Simulation summary

CaYIr₄ (space group F4̄3m, No. 216), (001) in-plane biaxial strain of +3%, no out-of-plane cell relaxation / PET-OMat-S (machine-learned potential) (remark: without LO-TO splitting) / highest optical phonon frequency at Γ 206 cm-1
YScIn2N4 (space group Pmm2), -2% uniaxial strain along [001] / GW (G0W0 from HSE06) / calculated lowest direct bandgap 2.875 eV
Cu2Ga2STe3 (space group C2), +2% biaxial strain in the (001) plane / PET-MAD-S 1.6 (machine-learned potential) (remark: without LO-TO splitting) / highest optical phonon frequency at Γ 279 cm-1
NaLaVO₄ (space group P4/nmm, No. 129) / SevenNet-0 (machine-learned potential) (remark: not the ground state; without LO-TO splitting) / highest optical phonon frequency at Γ 872 cm-1
Ca₄PCl₅ (space group C2/m, No. 12), -1% [100] uniaxial strain / WC / calculated band gap 1.90 eV
Mg₅ZnO₆ (space group P4/mmm, No. 123), pressurized to 3 GPa / DFT-PBEsol (remark: without LO-TO splitting) / highest optical phonon frequency at Γ 660 cm-1
Hf₃TiRh₂ (space group P4mm, No. 99), -2.25% (001) biaxial strain / DFT-PBEsol (remark: without LO-TO splitting) / highest optical phonon frequency at Γ 273 cm-1
BeCd2O3 (space group Imm2) / PET-OMat-S (machine-learned potential) / B0 111 GPa
Be₄TeO₃ (space group P4̄3m, No. 215) / MACE-MPA-0 (machine-learned potential) (remark: doubtful: the cell is unstable against strain in DFT) / B0 194 GPa
Cd₃Zn₂S₄Se (space group R3m, No. 160), [112̄0] axis strained by -1.5%, remaining dimensions unchanged / PBE0+SOC / calculated lowest direct bandgap 2.267 eV / strain energy per atom 1.590 meV per atom / σ_uniaxial (tensile > 0) -1.440 GPa
Cs₄Mg₂Zn₂As₃P (space group Fmm2, No. 42) / DFT-PBEsol / ρ_calc 4.735 g/cm3 / nearest-neighbor distance averaged over all atoms 2.899 Å / a 8.834 Å / lattice parameter b 8.845 Å / average distance from the Zn site to its 4 nearest neighbors 2.637 Å
RbK4F5 (space group C2/m) / GW (G0W0 from PBE) / calculated band gap 9.52 eV
magnesium metagermanate ilmenite, +0.5% [0001] uniaxial strain / DFT-r2SCAN / lowest optical phonon frequency at Γ (imaginary shown as negative) 206.4 cm-1 / Tr(κL)/3 at 300 K 16.87 W m⁻¹ K⁻¹ / κph(300 K) perpendicular to the c axis 18.18 W m⁻¹ K⁻¹ / c-axis lattice thermal conductivity at 300 K 14.24 W m⁻¹ K⁻¹ / isotropic average of the lattice thermal conductivity tensor at 300 K in the absence of isotopic disorder 17.34 W m⁻¹ K⁻¹
HfTiP (space group P4/nmm, No. 129) / DFT-HSE06 / calculated band gap 0.00 eV
Hg₂Zn₄S₃Se₃ (space group P3m1, No. 156) / DFT-PBEsol / B0 65 GPa
Zr₆CB₅ (space group P4/mmm, No. 123) / DFT-r2SCAN / ab-plane electron-phonon resistivity at 300 K 11.24 μΩ·cm / phonon-limited resistivity along the c axis at 300 K 15.43 μΩ·cm / electron-phonon interaction constant lambda 0.463 / mean free path le of conduction electrons at 300 K 7.382 nm
HfTi₃P₂ (space group I4mm, No. 107) / DFT-r2SCAN / ab-plane electron-phonon resistivity at 300 K 15.94 μΩ·cm / phonon-limited resistivity along the c axis at 300 K 54.18 μΩ·cm / electron-phonon interaction constant lambda 0.247 / mean free path le of conduction electrons at 300 K 8.073 nm
GeSi₄ (space group I4̄m2, No. 119) / DFT-r2SCAN / calculated band gap 0.70 eV [measured: Si0.8Ge0.2 (alloy, amorphous): optical gap 1.62 eV (film, hydrogenated (a-Si1-xGex:H), glow discharge)]
MoTiSe₂Te₂ (space group P2/m, No. 10), keeping the HfTiSe₂Te₂ lattice / r²SCAN+rVV10 / total magnetic moment per atom 0.36 Bohr magnetons per atom
GaAlO3 (space group R3m), at 1.5 GPa / rev-vdW-DF2 / calculated lowest direct bandgap 2.684 eV [measured: GaAlO3 (alloy, R-3c): band gap 6.45 eV (film, XPS energy-loss onset)]
CuAg3 (space group Pm-3m) / WC / ν_VRH 0.359 / vL (polycrystal) 4.222 km/s / vt (polycrystal) 1.978 km/s / Debye characteristic temperature from elastic data 265.4 K
TiMo₄ (space group R3̄m, No. 166), keeping the CrMo₄ lattice / PBEsol+SOC / average DOS within approximately ±0.2 eV of the Fermi level 0.533 states/eV per atom
LiS₈ (space group P1̄, No. 2), pressurized to 6 GPa / optB88-vdW / lowest optical phonon frequency at Γ (imaginary shown as negative) 82.10 cm-1
anhydrous copper nitroprusside (FeCuC₅N₆O), (001) in-plane biaxial strain of +2.4%, no out-of-plane cell relaxation / DFT-HSE06 / calculated band gap 4.02 eV
InGa₄P₃As₂ (space group Imm2, No. 44) / r²SCAN+D4 / me* 0.09 mₑ
HfCuNiAl (space group F4̄3m, No. 216) / MS-PBEl / average DOS within approximately ±0.2 eV of the Fermi level 0.431 states/eV per atom / average Fermi velocity 4.319 10⁵ m/s
CdZnSi2As4 (space group I-4), +2% biaxial strain in the (100) plane / DFT-HSE06 / lowest optical phonon frequency at Γ (imaginary shown as negative) 65.23 cm-1
NbPt₂Se₄Te₂ (space group C2/m, No. 12) / rVV10 / V/N 25.1 Å³ per atom
AsPO2F6 (space group P-1) / r²SCAN+D3(BJ) / maximum first-shell F–neighbour separation r_max 1.731 Å
K4GaBr5 (space group I4) / DFT-PBEsol / hole effective mass (harmonic mean over directions) 1.102 mₑ / shear modulus (VRH average) 7.77 GPa / isotropic Young's modulus in the Voigt–Reuss–Hill (VRH) scheme 20.00 GPa / single-crystal elastic constant C11 34.32 GPa / single-crystal elastic constant C12 9.31 GPa
Ca₃AlN₃ (space group P4/mmm, No. 123), +2% [001] uniaxial strain / DFT-r2SCAN / lowest optical phonon frequency at Γ (imaginary shown as negative) 118.8 cm-1
SrPt₄Ag (space group F4̄3m, No. 216) / DFT-HSE06 / V/N 18.5 Å³ per atom